Calculated properties

O₄VW in #65 by r²SCAN+U -> calculated band gap E_g 0.27 eV
BiLuO₃ in #11 by r²SCANh -> calculated band gap E_g 3.61 eV
Mn₂O₄V in #141 by r²SCAN+U -> calculated band gap E_g 0.88 eV
BeK₂S₂ in #72 by HSE06 -> calculated band gap E_g 4.26 eV
Pd3As5Br21 in P-1 by HSE06 -> calculated band gap E_g 2.34 eV
F₁₀Mn₂Ni₃ in #12 by PBE -> calculated band gap E_g 0.62 eV
MgCr3HfN5 in Cm by r2SCAN -> calculated band gap E_g 0.63 eV
AsV₉ in #166 by PBEsol -> calculated band gap E_g 0.00 eV
Cu2MoSe4 in P-42c by r²SCAN+rVV10 -> calculated band gap E_g 0.74 eV
As₂MnSr in #62 by r2SCAN -> calculated band gap E_g 0.00 eV
ClLi₄N in #166 by r²SCANh -> calculated band gap E_g 2.88 eV
AgKSe in #187 by DD-RSH-CAM with spin-orbit coupling -> calculated band gap E_g 1.30 eV
AsClOY in #164 by r²SCAN+rVV10 -> calculated band gap E_g 1.53 eV
Li₄S₄Ti in #63 by HSE06 -> calculated band gap E_g 3.30 eV
InNi₂O₆Sb in #146 by r2SCAN -> calculated band gap E_g 1.37 eV
Br₂F₂Si in #43 by HSE06 -> calculated band gap E_g 6.09 eV
LaPt₂Tl in #51 by r2SCAN -> calculated band gap E_g 0.00 eV
AsCaHMg in #129 by r²SCAN+rVV10 -> calculated band gap E_g 1.17 eV
AsF₆NaRb₂ in #225 by HSE06 -> calculated band gap E_g 5.93 eV
AgBi₂K₅ in #166 by HSE06 -> calculated band gap E_g 0.78 eV
Au₃Bi₂CsK₂ in #12 by r²SCAN+rVV10 -> calculated band gap E_g 0.97 eV
A15-type GeV₃ by PBE -> calculated band gap E_g 0.00 eV; vs measured: band gap 0 eV (a metal, no gap)
Ag4(AsO4)Cl in I-4 by DD-RSH-CAM with spin-orbit coupling -> calculated band gap E_g 2.86 eV
Cs₂Pt₃Se₄ in #69 by an optimally tuned hybrid with spin-orbit coupling -> calculated band gap E_g 2.41 eV
F₆ReTl in #166 by HSE06 -> calculated band gap E_g 1.84 eV
Bi₂Cl₉Fr₃ in #160 by DD-RSH-CAM with spin-orbit coupling -> calculated band gap E_g 4.74 eV
Cr₂O₉Pb₆ in #155 by r2SCAN -> calculated band gap E_g 0.95 eV
CeCuSi in P63/mmc by PBE -> calculated band gap E_g 0.00 eV
Cl₂OTa in #12 by GW (G₀W₀@HSE06) -> calculated band gap E_g 2.70 eV
AgAs₃Li₄Mn₂ in #44 by HSE06 -> calculated band gap E_g 1.20 eV
ordered Mg₀.₅Cd₀.₅Be₂As₂ in #160 by HSE06 -> calculated band gap E_g 0.62 eV
Ac₃Fe₄LaO₁₂ in #131 by r²SCAN+U -> calculated band gap E_g 2.80 eV